At the PBEsol level, WC-type NbN(11-20) surface (film thickness 8.8 Å) shows a mean nearest-neighbour (NN) spacing of 2.142 Å, a film thickness t from the outermost nuclear positions of 7.152 Å and a min. internuclear distance of 2.045 Å.

According to PBE, V_S^0 in 2H-TaS2 (space group P63/mmc) (24-atom host supercell, S-rich regime) (remark: doubtful: it includes the strain energy of another functional's geometry) has an energy of formation of 2.42 eV.

At the PBEsol level, HfGe2 (space group Cmcm) shows a DOS near E_F (about ±0.4 eV) of 0.295 states/eV per atom.

At the SCAN level, Ta (space group Im-3m) shows a DOS near E_F (about ±0.4 eV) of 1.250 states/eV per atom, an orientationally averaged unscreened plasma frequency of 9.320 eV and a directionally averaged resistivity–mean free path product of 4.075 10⁻¹⁶ Ω m². Experimentally, it has a plasma energy of 7.2 eV (295 K, Drude fit).

According to rev-vdW-DF2, a two-dimensional crystal of rhombohedral BN (3 layers thick) (remark: doubtful) has an ionization potential of 5.77 eV.

According to PBEsol, Sb_Si (site 1 of 2) in TaTi3Si4 (space group Pmmm) (1/16 substitution) has an energy of substitution of 1.15 eV.

According to PBE0@PBE, SiGe(0001) surface (space group R-3m) (H-passivated thin film, t = 6.5 Å) has a calculated direct gap E_g,dir of 2.669 eV.

According to SevenNet-l3i5 (machine-learned potential), Ga_Ni in FePt2Ni (space group P4/mmm) (1/8 substitution) (remark: not the ground state) has an energy of substitution of -0.71 eV.

According to PBEsol+D3(BJ), Mg2Zn2SnSiO8 (space group Imm2) (remark: doubtful) has a m_h* (harmonic average over directions) of 1.339 m_0.

At the LDA level, ScGe2SbS5 (space group P3m1) (remark: doubtful: it includes the strain energy of another functional's geometry) shows a formation energy from the elements of -0.80 eV per atom.

At the r2SCAN+D3(BJ) level, 1T-SnSe2 (space group P-3m1) shows a formation energy from the elements of -0.44 eV per atom. Experimentally, it has a formation enthalpy of -124.7 kJ/mol (298 K).

According to LDA, O_i^0 in Zr2GeSiO8 (space group I-4) (24-atom host supercell, chemical potentials taken from the elemental phases) has an energy of formation of 1.75 eV.

At the HSE06 level, Bi_Pt in a sheet of PtTe2 (1/12 substitution) shows an ionization potential of 5.12 eV.

According to PBE, MgCd2ZnTe4 (space group P1) has a calculated maximum bandgap in the neighbourhood of the Fermi energy of 1.002 eV and a calculated E_gap (HOMO-LUMO) of 1.002 eV.

According to GFN1-xTB (tight binding), Sb_S (site 1 of 4) in Nb2WMoS8 (space group P-6m2) (1/24 substitution) (remark: doubtful: it relaxed to a cell whose proportions differ from the given one's by over 8%) has a DOS near E_F (about ±0.4 eV) of 0.592 states/eV per atom.

According to PBEsol, HfZrAu4(100) surface (space group C2/m) (film thickness 17.4 Å) has a workfunction of 5.26 eV.